Simulation summary

| Formula | Symmetry | Case | Theory | Remark | Result | experiment |
|---|---|---|---|---|---|---|
| rhombohedral ZrSi5N8 | R-3m | - | PET-OMat-S (machine-learned potential) | - | volume 9 A^3/atom | - |
| RuCoCu4Al6 | P2/m | - | SevenNet-0 (machine-learned potential) | - | heat of formation -0.3 eV per atom | - |
| Bi3SbSe2Te4 | - | sheet, biaxially strained in plane by +1.5% | PBE+rVV10L | doubtful | electron affinity 5.0 eV | - |
| paraelectric hexagonal YMnO3 | - | FM state | DFT-PBEsol | - | largest local magnetic moment (spin contribution) 3.628 Bohr magnetons | YMnO3 (hexagonal ferroelectric, P63cm): ordered moment = 3 μB (for Mn, neutron diffraction) |
| trigonal Ga2SiTe | P3m1 | +2% biaxial strain parallel to (0001), zero out-of-plane strain | PBE+D3(BJ) | - | lowest optical-branch frequency at the BZ center (negative for an imaginary mode) 43.59 cm⁻¹ | - |
| W2CuNiAl8 | P4/mmm | - | DFT-PBEsol | - | computed band-gap energy 0.0 eV | - |
| zinc-blende SiGe | - | - | GFN1-xTB (tight binding) | - | volume 23 A^3/atom | - |
| hexagonal MoB2 | P6_3/mmc | - | PET-OMAD-S (machine-learned potential) | - | volume 9 A^3/atom | MoB2 (P6/mmm): volume = 8.36 Å³/atom (diffraction) |
| tetragonal RuNiAl2 | P4/mmm | - | DFT-PBE | doubtful: it includes the strain energy of another functional's geometry | heat of formation -0.7 eV per atom | - |
| cubic TiRuTe | F-43m | (111) in-plane biaxial strain of +4.5% | DFT-r2SCAN | - | volume 20 A^3/atom | - |
| Ga2PAs | Pmm2 | - | DFT (LDA) | - | crystal density 4.893 g/cm^3; mean nearest-neighbour distance 2.368 angstrom | - |
| hcp Ag | P6_3/mmc | - | DFT (LDA) | without LO-TO splitting | highest Γ-point phonon frequency 187 cm⁻¹ | - |
| B1 InN | - | at the lattice parameters of HfN | DFT-PBE | - | computed smallest direct gap 1.622 eV | unstrained InN (wurtzite, P63mc): band gap = 0.7 eV (298 K, approximate) |
| tetragonal Ge3C | P-4m2 | (110) in-plane biaxial strain of +2.4% | GFN1-xTB (tight binding) | - | average DOS within approximately ±0.2 eV of the Fermi level 0.027 states/eV per atom; strain energy 9.855 meV/atom; average of the two in-plane principal stresses (tension taken as positive) 3.453 GPa | - |
| hexagonal NbMoCo6 | P-6m2 | uniaxial strain ε = -2.4% along [11-20] | DFT-PBE | - | average DOS within approximately ±0.2 eV of the Fermi level 0.832 states/eV per atom; spin polarization near the Fermi level 6.54 %; largest local magnetic moment (spin contribution) 0.438 Bohr magnetons; strain energy 7.635 meV/atom; longitudinal stress in uniaxial tension (+) or compression (−) -8.715 GPa | - |
| tetragonal CsKHCl | P4mm | uniaxial strain ε = +1.2% along [001] | DFT-PBEsol | - | mean transverse strain ε_trans -0.224 % | - |
| rhombohedral Bi2S3 | R-3m | - | GW (G0W0 from PBEsol) | - | computed band-gap energy 0.9 eV | Bi2S3 (Pnma): band gap = 1.3 eV (direct) |
| 8H-ZnS | P6_3mc | - | DFT (LDA) | - | volume 19 A^3/atom | volume = 19.71 Å³/atom (8-layer polytype, diffraction) |
| marcasite-type RuSb2 | - | (001) in-plane biaxial strain of +2% | PET-OMat-S+D3(BJ) (machine-learned potential) | without LO-TO splitting | highest Γ-point phonon frequency 232 cm⁻¹ | - |
| monoclinic Ga3P2As | Cc | -3% biaxial strain parallel to (001), zero out-of-plane strain | DFT-PBE | - | computed band-gap energy 1.3 eV | - |
| alpha-CsSb | P2_12_12_1 | - | DFT-PBEsol | - | heat of formation -0.5 eV per atom | - |
| rutile-type RuO2 | - | - | LAK | - | average DOS within approximately ±0.2 eV of the Fermi level 0.458 states/eV per atom | - |
| Ge3Sn | P-4m2 | -2% biaxial strain in the (100) plane | rSCAN | - | volume 25 A^3/atom | - |
| Al2AsSb | P3m1 | - | DFT-PBEsol | - | speed of sound (shear waves, polycrystal) 2.872 km s⁻¹; elastic Debye temperature θD 321.5 K | - |